First-principles data

* LaCr2AlO6 (R3): HSEsol (remark: not the ground state; doubtful) conduction-band effective mass 1.39 m0
* MgNiPtIn (P4/mmm, #123): PBEsol density of electronic states g(E) within roughly 0.4 eV on either side of the Fermi level 0.398 states/eV per atom
* CsCl-type CoFe, +1.6% axial strain along [001] at fixed cross-section: PBEsol+SOC magnetic moment 2.25 μ_B/atom [lab value: unstrained CoFe (Pm-3m): saturation moment per atom = 2.42 μB (ordered alloy)]
* PbHfS3 (R3m, #160): PBEsol cell volume per atom 24.9 Å³ per atom [lab value: PbHfS3 (Pnma): volume = 23.40 Å³/atom (diffraction)]